Ti$_{3}$Ga$_{2}$N$_{2}$ (P$\bar{3}$m1) by DFT-r2SCAN => net spin moment 0.00 μB per atom
SrLa$_{3}$Al$_{8}$ (R3m) by DFT-r2SCAN => net spin moment 0.00 μB per atom
rhodium monoarsenide (Pnma) by DFT-HSE06 => net spin moment 0.00 μB per atom
Mg$_{2}$Ga$_{2}$Te$_{2}$S$_{3}$ (P$\bar{3}$m1) by r2SCAN+rVV10 => G 23 GPa, Young modulus 57 GPa
Ti$_{4}$MoCo$_{3}$ (P4/mmm), (110) facet by DFT-r2SCAN (remark: on (110), O next to Mo and Ti, H to Co and Ti) => r²SCAN barrier height ΔE‡ for dissociating adsorbed H$_{2}$O 0.33 eV, r2SCAN energy of H$_{2}$O fragments coadsorbed on neighboring sites -3.25 eV, TS energy for H$_{2}$O bond scission calculated with the r2SCAN meta-GGA -0.57 eV
K2Hf2Se5 (Cmc21), (021) surface, another cut by DFT-r2SCAN (remark: perhaps lowered by a distortion) => γ$_{surf}$ 0.34 J m⁻²
GeV$_{2}$F$_{12}$ (P2$_{1}$) by r2SCAN+U+rVV10 => density 3.75 g/cc, E$_{hull}$ (compound itself excluded from the hull) 25 meV atom⁻¹
Li$_{3}$Tc$_{2}$O$_{8}$F (Pnma) by DFT-HSE06 => calculated E$_{gap}$ 4.62 eV
La2SiSb (Cmcm) by DFT-r2SCAN => G 31 GPa, Young modulus 77 GPa
Bi3ScTa12O36 (Pm), (20-1) surface by DFT-r2SCAN => γ$_{surf}$ 0.89 J m⁻²
Gd$_{2}$O(CO$_{3}$)$_{2}$ (P321) by an estimate of Ce³⁺'s light (PBEsol ΔSCF and a learned potential's force constants) (remark: in a strongly distorted host) => estimated Stokes shift of the Ce³⁺ emission 0.61 eV, predicted full width at half maximum of each of the two Ce³⁺ emission sub-bands at 300 K 339 meV
Al$_{31}$Ge$_{2}$Sb$_{15}$As$_{16}$ (P1) by HSEsol => calculated E$_{gap}$ 1.30 eV
Ni$_{2}$AuHg$_{2}$ZnGa (I4mm) by DFT-r2SCAN => ΔE$_{f}$ -0.11 eV per atom
Ca$_{5}$Pt$_{3}$ (P6$_{3}$/mcm), (0001) facet by DFT-r2SCAN => workfunction 2.75 eV
V$_{2}$Mo$_{2}$O$_{11}$ (P$\bar{1}$) by DFT-r2SCAN => ΔE$_{f}$ -2.24 eV per atom
AgMgSiTe₃ (P-31m) by r2SCAN+rVV10 => calculated minimum direct band gap 1.48 eV